Calculated properties

| Crystal | Space group | Case | expt. | Functional | Remark | Result |
|---|---|---|---|---|---|---|
| VCl3 | R-3 | - | VCl3 (R-3): band gap = 2.08 eV (film, 1 layer, 4.3 K, scanning tunnelling spectroscopy) | r²SCAN+rVV10//rev-vdW-DF2 | has imaginary modes; open d shells are described poorly without a U; on a k-mesh that can miss the band edges | calculated band-gap energy 0.58 eV |
| clean TiO2-terminated (001) surface of tetragonal SrTiO3 | - | etch step F2(g) → F (on 1 O and 1 Ti) + F (on 1 Ti) (F2 breaking its F-F bond), in-plane supercell area: 1.21 nm2 | - | RPBE//r²SCAN+rVV10 | not checked against measurements | ΔE_rxn (separated reactants → product) -2.55 eV |
| clean (110) surface of molybdenum | - | reaction HfCp(NMe2)3 → Hf(NMe2)3* + C5H5* (HfCp(NMe2)3 = (cyclopentadienyl)tris(dimethylamido)hafnium), 1.12 nm² periodic slab model | - | rev-vdW-DF2//r²SCAN+rVV10 | not checked against measurements | ΔE_rxn (separated reactants → adsorbed products) -3.46 eV |
| a single W adatom on Ru(0001) with Al in a quarter of its top layer | - | - | - | DFT (PBEsol) | the added element's arrangement is assumed | shortest distance to an Ru atom at the most stable adsorption site 2.33 Å; Δz from the clean surface's topmost atom, at the most stable binding site 1.51 Å; Bader charge at the lowest-energy site 0.44 e; Hirshfeld spin moment (absolute value) of the adsorbed atom at its global-minimum adsorption site 0.00 μB |
| melt-quenched amorphous InGaZnO4 (quench rate 270 K/ps) | - | O atom (bonded to 1 In, 1 Ga and 2 Zn at 1.89 to 2.36 Å), sample 1, generated by quenching, no defect introduced | - | r²SCAN with semicore states | such values missed their lab check; a learned potential made the glass | C_Q(¹⁷O) -2.39 MHz |
| solution-phase Si-Si bond oxidation of SiH2(SiH3)-SiH3 (Si cluster model, oxidizer: Cl2, solvent: water) | - | concerted oxidation with 3 additional explicit waters, etchant concentration 1 mol L⁻¹ | - | r²SCAN-D4/SMD//B3LYP-D4 | this method missed its lab check | Gibbs energy change ΔG for forming the prereaction complex from the separated reactants at 25 °C 27.5 kJ/mol; Gibbs energy of the transition state relative to the separated reactants (Si-O forms, Si-Cl forms, Si-Si breaks, Cl-Cl breaks and 2 H transfers, 25 °C) 78.8 kJ/mol; G(product complex) − G(separated reactants) at 25 °C -337.7 kJ/mol |
| Al_Cu defect 3.7 Å below the Cu(110) surface | - | - | - | r²SCAN+rVV10 on rescaled rev-vdW-DF2 geometries | the same calculation in rev-vdW-DF2 missed its lab check on pure metals | substitutional formation energy E_form (Al supplied by solid aluminum, Cu removed to solid copper) -0.69 eV |
| substitutional F on the O site in amorphous In-Zn-O (In:Zn = 1:2) | - | site-averaged value | - | DFT (r2SCAN) | a learned potential made the glass; not checked against measurements; the sites that gave a value needn't be typical | incorporation energy of ½F2 into the O vacancy (initial charge 0, final charge +1, Fermi energy at the CBM, negative if exothermic) -4.77 eV |
| gaseous BH(OH2) | - | name: aquahydridoboron | - | binary-encounter-Bethe (BEB) theory on Hartree-Fock orbitals with an ωB97M-V threshold | not checked against measurements; a structure keeps a stray imaginary mode | maximum total electron ionization cross section σ_max 5.76 Å²; electron impact energy at maximum σ_ion 62 eV |
| layered hexagonal (held flat) Al0.67Sc0.33N with Lu on 16.7% of the cation sites | - | stress-free, one quasi-random Al24Sc16Lu8N48 cell | - | r²SCAN+rVV10 | - | mean Bader net atomic charge on aluminum 2.50 e; mean Bader net atomic charge on scandium 1.88 e; mean Bader net atomic charge on lutetium 1.92 e; mean Bader net atomic charge on nitrogen -2.20 e |
| an O vacancy in amorphous In-Ga-Zn oxide (In:Ga:Zn = 4:1:1) | - | 174-atom sample no. 4, Fermi level at the conduction band minimum, against ½O2 | - | HSE06 (relaxed in HSE06) | a learned potential made the glass; not checked against measurements | site-minimum formation energy, charge 0 2.51 eV |
| amorphous indium gallium zinc oxide with an atomic ratio of In:Ga:Zn = 1:3:2 | - | Ga atom (neighbours O at 1.84, 1.85 and 1.88 Å; H at 1.54 Å; nearest metal Ga at 3.02 Å; 1.54 Å from the defect) at interstitial H (charge -1; as H on metal; nearest metals Ga at 1.5 Å, Zn at 2.5 Å, In at 2.5 Å, Ga at 3.0 Å and Zn at 3.4 Å) | - | LAK ΔSCF on r²SCAN geometries | not checked against measurements; a learned potential made the glass; usually not the lowest form at this charge; without the cell's charged background, about 0.2 eV higher per unit of positive charge | Ga 2p core-level shift (CLS) from the mean Ga binding energy in the pristine film -0.74 eV |
| [Nb(C6H5O7)(OH)3]- (solvent: water) | - | octahedral, singlet, ligand bound by 1 alcohol O and 2 carboxyl O, protonated at carboxyl O; ligand, in any protonation state: citrate | - | ωB97M-V/SMD//B3LYP-D4 with 12 explicit outer waters | - | summed IAO partial charge of the outer waters -0.15 e |
| Hf2Ge | I4/mcm, #140 | structure optimized with r2SCAN | - | HSE06 + Boltzmann transport with a constant mean free path | the same calculation in r2SCAN missed its lab check; so anisotropic that a polycrystal's value can lie far from the mean | weak-field ordinary Hall coefficient at 295 K with the magnetic field along the a axis 0.846 ×10⁻¹⁰ m³/C; 295 K low-field ordinary Hall coefficient (B along c, electrons negative, holes positive) 14.2 ×10⁻¹⁰ m³/C; low-field ordinary Hall constant at 295 K, averaged over field directions (positive if hole-like) 5.29 ×10⁻¹⁰ m³/C |
| interstitial O in a Ti3AlC(001)/a-HfO2/Ti3AlC(001) stack | - | distance 9.1 Å to the electrode's outermost atomic plane, interface 1, in the a-HfO2 layer, 7.2×10¹³ cm⁻² | - | DFT (r2SCAN) | one site in one model | change in the electrode's Bader electron count caused by the defect -0.24; net Bader charge of the O atom -1.28 e; d_min of the O atom (bond to Hf) 1.96 Å |
| amorphous In-Ga-Zn oxide (In:Ga:Zn = 1:3:6) | - | O atom (neighbours Ga at 1.92 Å (which has 3 O), Zn at 1.95 Å (4 O), Zn at 2.09 Å (4 O), Zn at 2.11 Å (4 O); 2.79 Å from the defect) at an O vacancy (charge +1; the missing O was bonded to 1 In, 2 Ga and 1 Zn; nearest metals Ga at 1.7 Å, Zn at 2.2 Å, In at 2.6 Å, Ga at 2.8 Å and Ga at 3.1 Å) | - | LAK on r²SCAN geometries | not checked against measurements; a learned potential made the glass; this form is never the stable one in HSE06 | ¹⁷O isotropic hyperfine coupling constant -92.0 MHz; ¹⁷O hyperfine tensor eigenvalue closest to zero -80.0 MHz; principal ¹⁷O hyperfine coupling constant of intermediate magnitude -80.0 MHz; principal ¹⁷O HFCC (largest in magnitude) -114 MHz |